DFT (PBEsol) gives orthorhombic Ru2Co3Ni9Zn2 (No. 42) a mean atomic volume of 11 Å3/atom.
DFT (PBEsol) predicts that hexagonal In7Ag (No. 187) has a mean atomic volume of 24 Å3/atom.
r2SCAN meta-GGA gives monoclinic Zr2GeSiO8 (No. 10) a mean atomic volume of 11 Å3/atom.
HSE06 hybrid DFT predicts that triclinic Li2Si3GeAs6 (No. 1) has a mean atomic volume of 22 Å3/atom.
HSE12s gives Zr8Zn3CdO2 (P1) a mean atomic volume of 18 Å3/atom.
MACE-MPA-0 (machine-learned potential) predicts that cubic V3Cr5 (No. 229) has a mean atomic volume of 12 Å3/atom.
DFT (PBEsol) gives tetragonal Sc2Hf3ZrZn6 (No. 107) a mean atomic volume of 18 Å3/atom.
SevenNet-l3i5 (machine-learned potential) gives tetragonal LaNiFeAl2 (No. 129) a mean atomic volume of 17 Å3/atom.
r2SCAN meta-GGA predicts that LiCuIn4AsPS4 (Pmn21) has a mean atomic volume of 24 Å3/atom.
DFT (PBEsol) predicts that tetragonal Rb2CdCl2Br2 (No. 139) has a mean atomic volume of 32 Å3/atom.
DFT-LDA predicts that tetragonal Zr2CoNiBi2 (No. 115) has a mean atomic volume of 19 Å3/atom.
PET-MAD-S 1.6+D3(BJ) (machine-learned potential) gives Li3As (P63/mmc) a mean atomic volume of 15 Å3/atom. As measured, it has a volume of 16.27 Å³/atom (diffraction).
r2SCAN meta-GGA gives double perovskite La2ZnRhO6 a mean atomic volume of 12 Å3/atom. In experiments on it, the volume is 12.50 Å³/atom (diffraction).
DFT (PBEsol) gives tetragonal Cs2GeCl5I (No. 107) a mean atomic volume of 31 Å3/atom.
MEAM (force field) predicts that hexagonal PdNi5 (No. 189) has a mean atomic volume of 12 Å3/atom.
r2SCAN meta-GGA predicts that trigonal NiTi (No. 157) has a mean atomic volume of 13 Å3/atom. Measurements on NiTi (P21/m) find a volume of 13.73 Å³/atom (diffraction).